First-principles data

DFT-PBE gives AlB2P3 [P3m1] (-0.5% uniaxial strain along [0001]) (remark: doubtful: the gap is so narrow that the bands may be inverted) a directionally averaged hole effective mass (harmonic mean) of 0.363 m_0.
DFT-PBEsol predicts that Co2NiSi6 [Cmcm] has an enthalpy of formation of -0.54 eV/atom.
Measurements on Ag3SI (β, Pm-3m) find an optical gap of 1.11 eV (298 K, annealed, photoacoustic spectroscopy). HSE06@PBE gives Ag3SI (silver sulfide iodide) [R3] a theoretical band-gap energy of 1.32 eV.
DFT-PBEsol predicts that vacancy-ordered double perovskite K2PtBr6 [Fm-3m] (+1.5% biaxial strain in the (001) plane) has a strain energy per atom of 1.034 meV per atom and an average in-plane stress (tensile positive) of 0.331 GPa.
DFT-PBE gives LiYHfZrO6 [I-4] a D_calc of 5.902 g/cc, a mean nearest-neighbor separation of 2.153 Å, an a of 5.600 Å, a c of 8.283 Å and an avg. NN distance at the Y site (4 neighbors) of 2.300 Å.
revPBE predicts that Ge3C [P-4m2] has a θD^el of 413.9 K.
DFT-PBE predicts that SrCaHfIrO6 [I-4] has a net magnetization of 0.09 μ_B/atom.
DFT (LDA) gives Al4As3 [R-3m] a theoretical band-gap energy of 0.00 eV.
DFT-PBEsol predicts that SrPbAl4Te8 [P422] (remark: doubtful: it includes the strain energy of another functional's geometry) has an enthalpy of formation of -0.59 eV/atom.
DFT-PBEsol predicts that Hg5S2Se2Te [R3m] has an enthalpy of formation of -0.16 eV/atom.
WC predicts that TiMoRu2 [P4/mmm] has a DOS within ~0.2 eV of EF of 0.759 states/eV per atom and an average band velocity magnitude at EF of 4.343 10⁵ m/s.
SevenNet-l3i5 (machine-learned potential) gives Ti3NbN4 [P4/mmm] (+2.4% [110] uniaxial strain) a cell volume per atom of 10.1 Å3/atom.
PET-OMat-S (machine-learned potential) gives TiTaAl6 [P4/mmm] a cell volume per atom of 15.9 Å3/atom.
MEAM (force field) gives CoFe [Pmm2] (-1% biaxial strain in the (001) plane) a strain energy per atom of 2.938 meV per atom and an average in-plane stress (tensile positive) of -4.194 GPa.
Experiment gives unstrained ZrTiO4 (alloy, Pbcn) a band gap of 3.65 eV (diffuse reflectance at room temperature). DFT-HSE06 predicts that ZrTiO4 [I-4m2] (-1.6% biaxial strain in the (001) plane) has a theoretical Eg^dir of 4.035 eV.
PET-OMat-S (machine-learned potential) predicts that Ir2GeSi [Pmn21] (remark: without LO-TO splitting) has a highest-frequency Γ mode without LO–TO splitting of 383 cm⁻¹.
DFT-PBEsol predicts that BaPbTi2O6 [I4mm] has a directionally averaged hole effective mass (harmonic mean) of 0.855 m_0.
revPBE gives AgInPCl [P3m1] (+3% biaxial strain in the (10-10) plane) a cell volume per atom of 29.7 Å3/atom.
DFT-PBEsol gives CsCl-type ZrZn a DOS within ~0.2 eV of EF of 0.278 states/eV per atom and an average band velocity magnitude at EF of 3.325 10⁵ m/s.
DFT-PBE predicts that CaNiBi [Pnma] has an a of 7.459 Å, a cell length b of 4.609 Å and a c of 7.852 Å.
EAM (force field) predicts that FeCoPt2 [Fm-3m] (remark: not the ground state) has a bulk modulus of 240 GPa.
rSCAN predicts that Zr2InC MAX phase [P63/mmc] (+2% biaxial strain in the (0001) plane, other dimensions held) (remark: doubtful: the average over energy may be far from the value at the Fermi level itself, and can even change the other way) has a DOS within ~0.2 eV of EF of 0.272 states/eV per atom.
In the lab, unstrained Bi2Te2Se (R-3m) shows a highest zone-centre phonon of 154.7 cm⁻¹ (4 K, Raman scattering). DFT (LDA) predicts that Bi2Te2Se [R-3m] ((0001) in-plane biaxial strain of -4.5%, no out-of-plane cell relaxation) (remark: without LO-TO splitting) has a highest-frequency Γ mode without LO–TO splitting of 169 cm⁻¹.
DFT-PBE gives Pb3HfF10 [Pmmm] a CBM effective mass of 0.46 m_0.